First-principles data

cubic neodymium rhodium boride (NdRh3B) (Pm-3m, No. 221) by r²SCAN (remark: 4f moments left out; the magnetic order is undecided) -> max. atomic moment 0.22 μ_B, saturation magnetization 0.10 T, abs((N_↑ − N_↓)/(N_↑ + N_↓)) at E_F 16 %, E(lowest non-FM order) − E(FM) 3 meV per magnetic atom [measured: saturation moment per atom 0.46 μB (polycrystal, magnetization at 2 K in 120 kOe)]
Mo2MnB4 (Immm) by r²SCAN -> volumetric mass density 7.31 g/cc, energy relative to the most stable decomposition products 98 meV atom⁻¹, cohesive energy (E_coh) 5.99 eV per atom, total DOS at the Fermi energy 0.36 per eV per atom
cubic PtSiS (P213, No. 198), (110) facet by r²SCAN -> specific surface energy 1.52 J m-2
MoPt (Pmma) by GGA-PBE -> heat of formation -0.33 eV per atom